First-principles data

| crystal | space group | system | functional | calculated Eg (direct) [eV] | experiment |
|---|---|---|---|---|---|
| Y7AlN8 | Cm, monoclinic | - | HSE06 | 2.430 | - |
| ScCu2GaO4 | P-3m1, trigonal | -1.6% [0001] uniaxial strain | LDA | 1.583 | - |
| zinc blende silicon carbide | - | - | HSE06 | 5.729 | smallest direct gap = 6.0 eV (cubic, 300 K) |
| pre-perovskite PTO | - | ε_biax = +3% in the (001) plane | HSE06 | 3.821 | - |
| ordered SnS1.25Se0.75 | - | free-standing 2D crystal, in-plane uniaxial ε = +1%, ⊥ shortest lattice translation | optB86b-vdW | 1.010 | - |
| demicheleite-(Cl) (BiSCl) | Pnma | +1% biaxial strain in the (001) plane | PBE | 1.899 | unstrained BiSCl (Pnma): band gap = 1.9 eV (powder) |
| GaAsP2S6 | P21 | - | HSE06@PBE | 1.588 | - |
| barium selenide | Fm-3m, cubic | keeping the BaTe lattice | GW (G0W0 from PBEsol) | 3.506 | unstrained BaSe (phase not stated): smallest direct gap = 3.66 eV (2 K, at X) |
| ordered AlP0.5Sb0.5 | P3m1, trigonal | - | PBEsol | 0.464 | - |
| scandium oxysulfide | I4/mmm, tetragonal | - | HSE06 | 3.486 | - |
| chalcopyrite copper gallium telluride | I-42d, tetragonal | keeping the CuAlTe2 lattice | vdW-DF-C09 | 0.297 | unstrained CuGaTe2 (I-42d): band gap = 1.24 eV (at about 300 K) |
| Zn2SnGeO6 | R3, rhombohedral | - | vdW-DF-cx | 1.428 | - |
| YSc2GaN4 | R3m, rhombohedral | keeping the YSc2InN4 lattice | PBEsol | 1.482 | - |
| TlSbI4 | Cmmm, orthorhombic | - | PBE0@PBE | 1.752 | - |
| WS2 | - | sheet, +2% biaxial strain in its plane | PW91 | 1.569 | - |
| Sc2SeTe2 | - | free-standing 2D crystal | HSEsol | 1.624 | - |
| HgZn2Sn3P6 | P-4m2 | +1.5% biaxial strain in the (001) plane | HSE06 | 0.676 | - |
| Sc2Zn3Sb4 | P-43m, cubic | 1 GPa | revPBE | 0.973 | - |
| ZrGeO4 | P21 | - | PBEsol | 3.281 | - |
| Sn5S7Se3 | P3m1 | - | PBE+D3(BJ) | 0.840 | - |
| CaPbTi2O6 | P4mm, tetragonal | - | revPBE | 2.323 | - |
| CdZnTe2 | P3m1 | - | PBEsol | 0.743 | - |
| ordered WSe1.5S0.5 | Cm, monoclinic | - | r²SCAN+rVV10 | 1.581 | - |
| magnesium metatitanate | C2/m, monoclinic | ε_biax = +3% in the (001) plane | PBEsol | 2.899 | unstrained MgTiO3 (R-3): band gap = 3.7 eV (298 K) |